GaAl<sub>4</sub>As<sub>3</sub>Sb<sub>2</sub> (R3m) by DFT-PBEsol → elastic constant C44 29.35 GPa
Ge by SCAN → volume 22.8 Å³ per atom; vs experimental value: volume 22.64 Å³/atom (298 K, diffraction)
Cu<sub>2</sub>InAlO<sub>4</sub> (P-3m1), (10-10) surface, 8.0 Å thick layer by DFT-PBEsol → mean distance to the nearest neighbour 1.879 Å, distance between the film's outermost nuclei 7.651 Å, shortest distance between two atoms 1.826 Å
BiSb<sub>3</sub>Te<sub>6</sub> (Cm), 2D sheet, N = 2 layers by PBE+D3 → ionization energy 4.74 eV
PbSnO<sub>2</sub> (Pmma) by HSE06@PBE → theoretical band gap 0.89 eV
HfTaZr6Si8 (Pm) by DFT-PBE → formation energy -0.87 eV per atom
ZrTiO4 (I-4m2), (100) surface, 7.8 Å film by DFT-PBEsol → electron affinity 3.92 eV
SnGe<sub>2</sub>O<sub>6</sub> (C2), neutral Ge<sub>i</sub>, pure-element reservoirs, 36-atom supercell by DFT-PBEsol → formation energy 1.18 eV
CsOs<sub>2</sub>O<sub>6</sub> (I4<sub>1</sub>/amd), neutral v<sub>Cs</sub>, pure-element reservoirs, 36-atom supercell by DFT-PBEsol → formation energy 3.69 eV
Mg<sub>2</sub>SnSiN<sub>4</sub> (I-4) by DFT (LDA) → lattice constant a 4.670 Å, lattice constant c 8.757 Å
ordered In<sub>0.5</sub>Al<sub>0.5</sub>N (P3m1), (11-20) surface, 9.9 Å thick layer by PBE+rVV10L → ionization energy 5.34 eV
NaGeN (P6<sub>3</sub>mc), (11-20) surface, 7.8 Å thick layer by PET-OMat-S (machine-learned potential) → surface energy 0.68 J/m²